Computed values

Crystal, Space group, Method, Volume [Å³ per atom], expt.
monoclinic VCl2F2, No. 13, r²SCAN+rVV10, 19, -
cubic Fe3Pt, No. 225, DFT (PBE), 13, Fe3Pt (Pm-3m): volume 14.49 Å³/atom (diffraction)
NaCl-type indium monotelluride, -, r2SCAN meta-GGA, 30, volume 29.22 Å³/atom (diffraction)
monoclinic zirconium monobromide, No. 11, DFT (PBE), 27, ZrBr (R-3m): volume 24.86 Å³/atom (diffraction)